DFT results

## VNiSi (space group F-43m)
r2SCAN results
magnetization M: 0.33 μB per atom

## CdIn2S4 (space group Fd-3m)
PET-OMat-S (machine-learned potential) results
mean atomic volume: 23.9 Å3/atom
experimental value: volume 22.48 Å³/atom (diffraction)